{"compound": "ordered In0.75Sc0.25N", "space_group": "Pc, No. 7", "method": "DFT-PBEsol", "V/N [Å³ per atom]": 15.1}
{"compound": "Ge2SnTiO6", "space_group": "P4/mmm, No. 123", "method": "SevenNet-0 (machine-learned potential)", "V/N [Å³ per atom]": 12.5}
{"compound": "LaRhIn", "space_group": "P-62m, No. 189", "method": "DFT-PBE", "V/N [Å³ per atom]": 23.6}
{"compound": "21R-zinc sulphide", "method": "PBE+D3(BJ)", "V/N [Å³ per atom]": 19.8, "expt.": "ZnS (4-layer polytype, P63mc): volume = 19.81 Å³/atom (diffraction)"}
{"compound": "HfWO4", "space_group": "Pc", "system": "+1% biaxial strain in the (001) plane", "method": "DFT-PBE", "V/N [Å³ per atom]": 11.3}
{"compound": "In4NPSb2", "space_group": "R3m, No. 160", "system": "pressure: 1 GPa", "method": "DFT-r2SCAN", "V/N [Å³ per atom]": 27.0}
{"compound": "VWMo2S8", "space_group": "P-6m2, No. 187", "method": "PBE+D3(BJ)", "V/N [Å³ per atom]": 17.1}
{"compound": "Mg3HgO4", "space_group": "Cmmm", "system": "-0.75% biaxial strain in the (100) plane", "method": "DFT-PBE", "V/N [Å³ per atom]": 11.0}
{"compound": "In7AlP7As", "space_group": "Pm, No. 6", "method": "DFT-PBEsol", "V/N [Å³ per atom]": 25.0}
{"compound": "simple cubic germanium", "space_group": "Pm-3m, No. 221", "method": "DFT (LDA)", "V/N [Å³ per atom]": 18.5, "expt.": "Ge (Fd-3m): volume = 22.63 Å³/atom (298 K, diffraction)"}
{"compound": "In6SbAs5", "space_group": "P3m1", "system": "-3% uniaxial strain along [0001]", "method": "PET-MAD-S 1.6+D3(BJ) (machine-learned potential)", "V/N [Å³ per atom]": 28.5}
{"compound": "ZrN", "space_group": "P63/mmc", "system": "-3% uniaxial strain along [1-100]", "method": "DFT-PBE", "V/N [Å³ per atom]": 11.9, "expt.": "unstrained ZrN (Fm-3m): volume = 11.99 Å³/atom (diffraction)"}